With r2SCAN meta-GGA, we obtain for Yb₂Zn₁₇ (R3̄m) a λ⟨ω²⟩ (r2SCAN) of 79 meV² and an α²F-weighted log-average phonon energy from r2SCAN of 12.6 meV.
With r2SCAN meta-GGA, we obtain for Ti₄InC₂ (Cmcm) a compression modulus of 164 GPa.
Calculations on Co₃Sn₄(001) surface (C2/m) with r2SCAN meta-GGA yield a vacuum work function of 4.08 eV.
Calculations on AlSe (P6₃/mmc) with r2SCAN+rVV10 yield a lattice thermal conductivity along the a axis at room temperature from the Boltzmann transport equation with r2SCAN of 35.22 W/mK, a lattice contribution to the thermal conductivity along b at room temperature (Boltzmann transport, r2SCAN meta-GGA) of 35.22 W/mK, a lattice contribution to the c-axis thermal conductivity at room temperature from Boltzmann transport theory at the r2SCAN level of 2.00 W/mK, a phonon MFP at 50% of cumulative κL at room temperature from the Boltzmann transport equation with r2SCAN of 99.9 nm, a direction-averaged phonon thermal conductivity of the isotopically pure crystal at room temperature from the Boltzmann transport equation with r2SCAN of 27.61 W/mK and a fractional four-phonon contribution to the inverse lifetime of heat-carrying phonons at room temperature from Boltzmann transport theory at the r2SCAN level of 10.4 %.
With HSE06+D3, we obtain for tetragonal BiOCl a calculated smallest valence-to-conduction band separation at the same k-point of 4.19 eV, a calculated energy gap including spin-orbit interaction of 3.27 eV, a mass density of 8.03 g/cm³ and a decomposition energy (negative if stable) of -119 meV/atom. Experiment gives it a smallest direct gap of 3.5 eV (298 K, optical absorption), an optical gap of 3.36 eV (at an unstated temperature, by diffuse reflectance, on a powder of 21 nm crystallites) and a density of 7.72 g/cm³ (bismoclite).
With HSE06 hybrid DFT, we obtain for paratellurite (TeO₂) a V/N of 15.4 Å³ per atom. When it is measured, the volume is 14.70 Å³/atom (diffraction).
Calculations on fergusonite GdNbO₄ with r2SCAN meta-GGA yield a phonon MFP at 50% of cumulative κL at room temperature from the Boltzmann transport equation with r2SCAN of 18.9 nm and a fractional four-phonon contribution to the inverse lifetime of heat-carrying phonons at room temperature from Boltzmann transport theory at the r2SCAN level of 8.8 %.
With r2SCAN meta-GGA, we obtain for Th3Si2 (P4/mbm) a net magnetic moment μ of 0.00 μ_B/atom.
With r2SCAN meta-GGA, we obtain for Mn₂Pd₉Sb (P4/mmm) a V/N of 15.3 Å³ per atom.
Calculations on Nd₆MgS₈ (Fm3̄m) with r2SCAN meta-GGA yield a plasma energy ħω_p (r2SCAN) of 4.65 eV, a ρ(300 K) for 8 nm × 8 nm wire from r2SCAN of 38.8 μΩ-cm, a phonon-limited electrical resistivity at 77 K from the Ziman formula of 4.24 μΩ-cm, a Drude mean free time of electrons at room temperature from the r2SCAN functional of 9.1 fs, a temperature coefficient of the phonon-limited resistivity at room temperature in r2SCAN of 0.360 % per K and a ρ_max/ρ_min over crystal directions in r2SCAN of 1.00.
With r2SCAN meta-GGA, we obtain for SrNiAl₄ (Pmma) a calculated E_gap of 0.00 eV.
Calculations on BaPd₂P₂ (I4/mmm) (element: Pd) with r2SCAN, harmonic yield an RMS displacement of Pd along one axis at 298 K (r2SCAN) of 0.165 Å.
With r2SCAN with independent particles and HSE06's gap, where absorption reaches 1 per μm, we obtain for ScGaO₃ (P6₃cm) (remark: by direct transitions alone, 0.23 eV above the indirect gap) an E(α = 1 μm⁻¹) of 5.22 eV.
Calculations on Mg₂CoNb₂O₈ (C2/c) with HSE06 hybrid DFT yield a phonon MFP at 50% of cumulative κL at room temperature from the HSE06 Boltzmann transport equation of 24.8 nm, a four-phonon scattering fraction for heat-carrying phonons at room temperature (BTE, HSE06) of 6.4 % and a HSE06 lattice thermal conductivity for 50 nm grains normalized to the bulk value at room temperature of 67.4 %.
With HSEsol, we obtain for Pb₂HgO₂Cl₂ (C2/m) (remark: without LO-TO splitting) a highest Γ-point phonon frequency of 570 cm⁻¹.
With DFT (PBEsol), we obtain for orthorhombic NiGe (Pnma) a calculated E_gap of 0.00 eV.
With r2SCAN meta-GGA, we obtain for Er5Rh2O12 (C2/m) (remark: without scattering by electrons or spins) a lattice thermal conductivity along the a axis at room temperature from the Boltzmann transport equation with r2SCAN of 7.31 W/mK, a lattice contribution to the thermal conductivity along b at room temperature (Boltzmann transport, r2SCAN meta-GGA) of 10.14 W/mK, a lattice contribution to the c-axis thermal conductivity at room temperature from Boltzmann transport theory at the r2SCAN level of 6.29 W/mK, a direction-averaged phonon thermal conductivity of the isotopically pure crystal at room temperature from the Boltzmann transport equation with r2SCAN of 8.05 W/mK and a lattice thermal conductivity along the most conductive direction at room temperature (BTE, r2SCAN) of 10.14 W/mK.
With r2SCAN meta-GGA, we obtain for LaCd₂ (P6/mmm) a minimum optical phonon frequency at q = 0 of 74 cm⁻¹ and a maximum zone-center phonon frequency without the nonanalytic correction of 134 cm⁻¹.
With r2SCAN meta-GGA, we obtain for the (001) surface of SrGeO3 (P-1) an ionization potential (IP) of 5.75 eV.
With HSE06 hybrid DFT, we obtain for HgGa₄As₄Se (R3m) a net magnetic moment μ of 0.00 μ_B/atom.
Calculations on Ag₂In₂GeS₆ (Cc) with r2SCAN meta-GGA yield an ε_elec from r2SCAN of 6.18.
Calculations on Hf₂ZrN₄ (Cmcm) with Boltzmann equation in r2SCAN yield a fractional contribution of intermode tunnelling to κph at room temperature from the phonon Boltzmann equation in r2SCAN of 3.86 %, a lattice thermal conductivity anisotropy ratio κ_max/κ_min at room temperature (BTE, r2SCAN) of 2.39, a lattice thermal conductivity along the least conductive direction at room temperature (BTE, r2SCAN) of 8.22 W/mK, an average phonon linewidth-to-frequency ratio at room temperature from the Boltzmann transport equation with r2SCAN of 1.66 % and a κl,avg (300 K, phonon BTE, r2SCAN) of 12.49 W/mK.
Calculations on HfNb₅C₄(001) surface (C2/m) with r2SCAN meta-GGA yield a vacuum work function of 3.24 eV.
With HSE06 hybrid DFT, we obtain for In₃VO₆ (Ia3̄) a calculated E_gap of 2.18 eV.
Calculations on ScTiB₄ (P6/mmm) with r2SCAN meta-GGA yield a ΔEf of -1.01 eV/atom.
Calculations on BaLaGaO₄ (P2₁2₁2₁) (start: r²SCAN) with GW (G0W0@r2SCAN) yield a calculated E_gap of 6.28 eV.
With r2SCAN meta-GGA, we obtain for Mn₃Al₂B₂ (Cmmm) a compression modulus of 119 GPa.
With r2SCAN+rVV10, we obtain for AgAlSiSe₄ (I4̄) a calculated E_gap of 2.56 eV.
Calculations on monoclinic Li₂TiO₃ with HSE06 hybrid DFT yield a V/N of 8.8 Å³ per atom. As measured, it has a volume of 8.86 Å³/atom (diffraction).
Calculations on W₂Mo₃Si₃ (Ibam) with r2SCAN meta-GGA yield a compression modulus of 270 GPa.
With Boltzmann equation in r2SCAN+U, we obtain for SrCu₂(SeO₃)₂Cl₂ (P2₁) (remark: without scattering by spins) a κL,max/κL,min at room temperature from the r²SCAN+U phonon BTE of 1.11, a lowest directional κL at room temperature (r2SCAN+U, phonon BTE) of 1.37 W/mK and a κl,avg at room temperature from r²SCAN+U of 1.45 W/mK.
With r2SCAN+rVV10, we obtain for the (103) surface of LaSnO (P4/nmm) a surface energy of 0.98 J/m2.